First-principles data

Hg2PBr (#160) (+3% (0001) biaxial strain) was studied in PBE+D3(BJ), where its volume equals 31 Å³/atom.
Sc2InN3 (#12) (C2/m configuration, 44% heteroatomic pairs) was studied in SevenNet-l3i5 (machine-learned potential), where its volume equals 12 Å³/atom.
In3AlN4 (#160) was studied in DFT-PBEsol, where its volume equals 14 Å³/atom.
Within PET-OMAD-S (machine-learned potential), CuPt7 (#225) (uniaxial strain ε = +1% along [110]) is found to have a volume of 15 Å³/atom. When unstrained CuPt7 (Fm-3m) is measured, the volume is 14.77 Å³/atom (diffraction).
NiCu2Al3 (P4/mmm) was studied in DFT-PBEsol, where its volume equals 12 Å³/atom.
Within DFT-PBEsol, double perovskite Ba2CoWO6 (+1.5% (001) biaxial strain) is found to have a volume of 13 Å³/atom. In experiments on unstrained Ba2CoWO6 (Fm-3m), the volume is 13.30 Å³/atom (diffraction).
Within GFN1-xTB (tight binding), CuAu-ordered GaAlAs2 (P-4m2) (+3% uniaxial strain along [100]) is found to have a volume of 23 Å³/atom.
Cs2MnZnF6 (P4/mmm) was studied in PBE+U, where its volume equals 16 Å³/atom.